First-principles data

[DFT (PBEsol)] hexagonal-diamond Ge in P63/mmc (remark: without LO-TO splitting): highest zone-center phonon = 290 cm⁻¹; vs lab value: highest zone-centre phonon 299 cm⁻¹ (4-layer polytype, powder, Raman)
[DFT (PBEsol)] YPt3B in R-3m (remark: without LO-TO splitting): highest zone-center phonon = 496 cm⁻¹
[DFT (PBE)] AgAsO3 in C2/c, applied [100]–[010] shear of +1.8% (remark: without LO-TO splitting): highest zone-center phonon = 851 cm⁻¹
[SevenNet-0 (machine-learned potential)] HfNbTi2O8 in Pmmm (remark: without LO-TO splitting): highest zone-center phonon = 687 cm⁻¹
[SevenNet-0 (machine-learned potential)] Ta3NbSe10 in Pmm2 (remark: without LO-TO splitting): highest zone-center phonon = 257 cm⁻¹
[DFT (PBE)] TiSiC2 in P63mc, +1% biaxial strain in the (0001) plane (remark: without LO-TO splitting): highest zone-center phonon = 775 cm⁻¹
[GFN1-xTB (tight binding)] ordered InP0.5As0.5 in P3m1, ε = -1.5% along [0001], all other strain components zero (remark: without LO-TO splitting): highest zone-center phonon = 336 cm⁻¹
[DFT (PBE)] Lu in P63/mmc, -1.5% strain applied along the [0001] axis (remark: without LO-TO splitting): highest zone-center phonon = 129 cm⁻¹
[MACE-MPA-0 (machine-learned potential)] ordered Cd0.5Zn0.5S0.75Se0.25 in P3m1, +1.5% biaxial strain parallel to (0001) (remark: without LO-TO splitting): highest zone-center phonon = 299 cm⁻¹
[MACE-MPA-0 (machine-learned potential)] Ca3TiCAs2 in P-6m2 (remark: without LO-TO splitting): highest zone-center phonon = 258 cm⁻¹
[DFT (PBEsol)] Si3Ge2Sn in P3m1, +1% equibiaxial strain in (0001), other strain components zero (remark: without LO-TO splitting): highest zone-center phonon = 453 cm⁻¹
[BLYP] NbW in Cmmm (remark: without LO-TO splitting): highest zone-center phonon = 209 cm⁻¹
[DFT (r2SCAN)] NbN in I41md, -0.75% biaxial strain parallel to (001) (remark: without LO-TO splitting): highest zone-center phonon = 590 cm⁻¹
[DFT (PBEsol)] YScInN3 in P3m1 (remark: without LO-TO splitting): highest zone-center phonon = 587 cm⁻¹
[r2SCAN+rVV10] Ba2ZrTiO6 in Amm2 (remark: without LO-TO splitting): highest zone-center phonon = 718 cm⁻¹
[DFT (LDA)] KBr, two-dimensional crystal (remark: without LO-TO splitting): highest zone-center phonon = 149 cm⁻¹